First-principles data

Zn2Ge2AsP3 (#5) was studied in HSE06, where its calculated energy gap equals 1.84 eV.
Within HSE06, ErSeI (#59) (remark: 4f levels left out) is found to have a calculated energy gap of 3.06 eV.
Within r²SCAN, LaAu3Zn2 (P6/mmm) is found to have a calculated energy gap of 0.00 eV.
ZrCuSiAs-type LaZnAsO (P4/nmm) was studied in an optimally tuned hybrid with spin-orbit coupling, where its calculated energy gap equals 1.30 eV. In the lab, it shows a band gap of 1.5 eV (tetragonal ZrCuSiAs-type, quoted from earlier work).
Within r²SCAN, Hf5Si4C (#92) (spin-restricted) is found to have a calculated energy gap of 0.00 eV.
Within HSE06, ScInTe3 (Cmc21) is found to have a calculated energy gap of 1.28 eV.
MgB12C2 (Imma) was studied in HSE06, where its calculated energy gap equals 2.94 eV.
Within HSE06, SrBiO2Cl (#63) is found to have a calculated energy gap of 4.50 eV. Experiment gives it a band gap of 3.5 eV (powder).
Within HSE06, Fe(N2H5)2(SO4)2 (#2) is found to have a calculated energy gap of 4.22 eV.
Pr15SbI16O80 (#5) was studied in DD-RSH-CAM (remark: 4f levels left out), where its calculated energy gap equals 3.90 eV.
ReTe2 (rhenium telluride) (#2) was studied in HSE06, where its calculated energy gap equals 0.88 eV.
Within HSE06, Au2InGaO4 (P-3m1) is found to have a calculated energy gap of 0.89 eV.